{"compound": "β-calcium pentafluoroaluminate", "method": "r2SCAN", "ρ [g/cm3]": 2.99, "E_compound − E_competing phases [meV/atom]": 7, "cohesive energy [eV/atom]": 5.46}
{"compound": "RbFeN", "space_group": "P4/nmm, tetragonal", "method": "r2SCAN+rVV10", "volume per atom [Å³ per atom]": 21.4}
{"compound": "CdF2·2H2O", "space_group": "C2/m", "method": "r2SCAN+D4", "ρ [g/cm3]": 3.54, "E_compound − E_competing phases [meV/atom]": 17}
{"compound": "LuNi2Be2", "space_group": "I4/mmm, tetragonal", "system": "treated as non-magnetic", "method": "r2SCAN", "formation energy per atom [eV/atom]": -0.36}
{"compound": "EuScIr4", "space_group": "F-43m, cubic", "method": "r2SCAN", "total magnetic moment per atom [μB/atom]": 1.05}
{"compound": "CaPt5Zn2", "space_group": "I4/mmm, tetragonal", "method": "r2SCAN", "modulus of rigidity (G) [GPa]": 57, "Young's modulus of elasticity [GPa]": 153}
{"compound": "Sc2GeF8", "space_group": "C2/m, monoclinic", "method": "r2SCAN+rVV10", "formation energy per atom [eV/atom]": -3.70}
{"compound": "NaYPb", "space_group": "P63/mmc, hexagonal", "method": "r2SCAN", "calculated bandgap [eV]": 0.00}
{"compound": "β-lithium nitride", "measured": "Li3N (P6/mmm): formation enthalpy = -164.6 kJ/mol (298 K)", "method": "r2SCAN+rVV10", "formation energy per atom [eV/atom]": -0.46}
{"compound": "YIn(AsO4)2", "space_group": "I-4m2", "method": "r2SCANh", "formation energy per atom [eV/atom]": -2.10}
{"compound": "YCuAs2", "space_group": "P4/nmm, tetragonal", "measured": "volume = 18.67 Å³/atom (293 K, diffraction)", "method": "r2SCAN", "volume per atom [Å³ per atom]": 18.7}
{"compound": "Bi2CdO6", "space_group": "P-31m, trigonal", "method": "r2SCAN+rVV10", "formation energy per atom [eV/atom]": -0.89}
{"compound": "CaU2N4", "space_group": "R-3m", "method": "r2SCAN", "ρ [g/cm3]": 8.32, "cohesive energy [eV/atom]": 6.03}
{"compound": "K2Ni(O2)2", "space_group": "Immm, orthorhombic", "method": "G0W0 with the Bethe-Salpeter equation (from r2SCAN)", "lowest direct exciton energy (G0W0+BSE) [eV]": 0.95, "binding energy of the lowest-lying singlet exciton with one-shot GW energies [eV]": 3.62}
{"compound": "GdVO4", "space_group": "I41/amd", "system": "element: Li", "method": "r2SCAN", "maximum strain on full Li insertion [%]": 2.1, "average lithium insertion voltage [V]": 1.32, "interstitial lithium storage capacity [mAh/g]": 96}
{"compound": "tetragonal Heusler Rh2FeSn", "method": "r2SCAN", "modulus of rigidity (G) [GPa]": 84, "Young's modulus of elasticity [GPa]": 222}